Relaxed structures from a DFT study of interstitial Ru in Pb2ZrTiO6 (R3m)

They can include metastable forms and reference structures, such as a clean host or a free molecule. Learned potentials proposed many of the starting structures, and made any amorphous part.

A periodic cell (O36Pb12RuTi6Zr6, charge +3, net moment 1 μB), relaxed in DD-RSH-CAM:
61
Lattice="5.7339 -6.621 -4.7477 -2.867 8.2762 -4.7477 5.7339 6.621 4.7477" pbc="T T T"
O 4.19 2.417 -7.585
Ru 1.33 4.081 -6.362
Ti 2.944 1.54 -6.225
O 5.603 -1.705 -5.258
O 7.082 5.694 -5.311
O 4.264 5.773 -5.312
O 4.236 0.781 -5.243
O 2.766 3.223 -5.234
O 1.304 5.759 -5.24
Pb 3.052 -1.62 -4.765
Pb 5.735 3.474 -4.792
Pb 2.991 8.137 -4.846
Zr 5.752 0.069 -3.873
Zr 2.846 4.937 -3.851
Zr 8.552 5.064 -3.881
O 4.176 8.989 -2.954
O 4.321 4.029 -2.884
O 7.056 4.052 -2.871
O 7.129 -0.991 -2.828
O 4.173 -0.865 -2.849
O 5.609 1.727 -2.798
O 2.78 6.692 -2.837
O 8.53 6.742 -2.83
O 1.512 9.084 -2.764
O 7.119 9.08 -2.808
Pb 6.27 -3.007 -2.684
O 1.329 4.142 -2.708
Pb 3.075 1.749 -2.494
Pb 8.668 1.806 -2.508
Pb 0.154 6.434 -2.46
Pb 5.78 6.764 -2.393
Ti 8.72 -1.613 -1.521
Ti 2.788 -1.541 -1.484
Ti 0.047 3.298 -1.459
Ti 5.746 3.33 -1.514
Ti 2.808 8.241 -1.544
O 8.526 -0.046 -0.581
O 7.076 2.479 -0.561
O 9.942 2.468 -0.632
O 4.197 2.561 -0.552
O 5.591 4.953 -0.561
O 7.179 7.345 -0.556
O 4.341 7.548 -0.561
O 3.017 9.917 -0.561
O 4.218 12.501 -0.554
O 2.818 -0.003 -0.513
O 1.446 7.435 -0.535
O 1.273 2.443 -0.438
Pb 3.1 4.888 -0.148
Pb 0.117 0.149 0.004
Pb 5.316 9.692 0.063
Zr 8.505 1.61 0.71
Zr 2.939 1.572 0.901
Zr 5.8 6.552 0.876
O 5.619 8.372 1.823
O 4.317 10.671 1.808
O 2.711 3.384 1.869
O 4.187 5.693 1.888
O 7.226 5.678 1.925
O 8.541 3.294 1.955
Pb 5.898 3.247 2.328
